| Compound | Symmetry | Case | Functional | Mean atomic volume [A^3/atom] | measured |
|---|---|---|---|---|---|
| MoNb | Cmmm | - | DFT-LDA | 15.9 | - |
| CuMo | Pmma | - | DFT (PBEsol) | 13.4 | - |
| B1 AlN | - | under biaxial strain of -1% in the (110) plane | MEAM (force field) | 8.4 | unstrained AlN (P63mc): volume 10.43 Å³/atom (diffraction) |
| GaPd | Pm-3m | - | DFT (PBEsol) | 14.4 | GaPd (P213): volume 14.68 Å³/atom (295 K, diffraction) |
| LiHfRhSi | F-43m | - | HSE06 hybrid DFT | 14.1 | - |
| AlGa2In2N5 | R-3m | - | DFT (PBEsol) | 10.4 | - |
| Cs2NaRhCl6 | Fm-3m | - | r2SCAN meta-GGA | 27.4 | - |
| BiLaY | Fmmm | - | r2SCAN meta-GGA | 31.0 | - |
| OTa | R-3m | - | vdW-DF2 | 12.0 | OTa (Fm-3m): volume 10.81 Å³/atom (diffraction) |
| In3Pd2 | P-3m1 | under biaxial strain of -0.8% in the (0001) plane | optB86b-vdW | 19.9 | - |
| Ba2Ni2In | R-3m | at 4 GPa | PET-OMat-S (machine-learned potential) | 28.4 | - |
| Sn4Sr | I4/mmm | - | HSE06 hybrid DFT | 31.4 | Sn4Sr (Cmcm): volume 28.32 Å³/atom (293 K, diffraction) |
| Hg7S2Se3Te2 | R3m | - | PET-MAD-S 1.6+D3(BJ) (machine-learned potential) | 29.7 | - |
| HgMg2S6Zn3 | P3m1 | - | r2SCAN meta-GGA | 21.6 | - |
| Cs2I4Se | I4/mmm | - | r2SCAN+D4 | 51.3 | - |
| GaZn3Zr2 | Pmm2 | - | MACE-MPA-0 (machine-learned potential) | 17.4 | - |